Formula & Space group & Case & Method & Remark & Result & observed \\
\hline
Fr2CaH4 & I4/mmm & - & SOGGA & - & atomic volume 22.7 Å3/atom & - \\
HgZnSe$_{2}$ & P6$_{3}$mc & - & r2SCAN meta-GGA & doubtful: the gap is so narrow that the bands may be inverted & electron effective mass 0.03 mₑ & - \\
PbLaAuSeTe$_{2}$ & Cmcm & - & PET-OMAD-S (machine-learned potential) & - & ΔH$_{f}$ -0.81 eV per atom & - \\
InAl$_{5}$P$_{3}$N$_{3}$ & P3m1 & - & r2SCAN meta-GGA & - & D$_{calc}$ 3.334 g/cm^3; mean NN distance 2.043 Å; lattice parameter a 3.546 Å; lattice constant c 17.59 Å; N-site bond length averaged over the 4 nearest neighbours 2.072 Å & - \\
rosiaite-type CaSb$_{2}$O$_{6}$ & - & -4.5% biaxial strain parallel to (0001) & rev-vdW-DF2 & - & elastic strain energy 55.24 meV per atom; avg. in-plane stress (+ = tension) -14.82 GPa & - \\
CV$_{2}$ & P$\bar{3}$m1 & - & DFT-LDA & - & atomic volume 10.3 Å3/atom & CV2 (Pbcn): volume = 10.99 Å³/atom (diffraction) \\
K$_{2}$SiN$_{2}$ & I4/mmm & - & HSE06 hybrid DFT & - & atomic volume 22.0 Å3/atom & - \\
Cd$_{2}$Sn$_{3}$O$_{8}$ & C2/m & under 1.5 GPa & r2SCAN0 & - & calculated E$_{g}$ 4.25 eV & - \\
Mo$_{3}$Pb & Pm$\bar{3}$n & - & r2SCAN+SOC & - & density of states within about 0.2 eV of the Fermi energy 0.607 states/eV per atom & - \\
HfZr5As8 & I-4 & - & PET-OMAD-S (machine-learned potential) & - & ΔH$_{f}$ -0.96 eV per atom & - \\
ZrInSe & P4/nmm & - & DFT-LDA & - & density of states within about 0.2 eV of the Fermi energy 0.509 states/eV per atom & - \\
ZnSiN$_{2}$ & R$\bar{3}$m & - & DFT (PBEsol) & - & hole eff. mass (directional harmonic avg.) 0.667 mₑ; modulus of rigidity (Hill average) 126.8 GPa; E$_{VRH}$ 325.6 GPa; elastic constant C$_{11}$ 543.8 GPa; elastic constant C$_{12}$ 132.1 GPa & - \\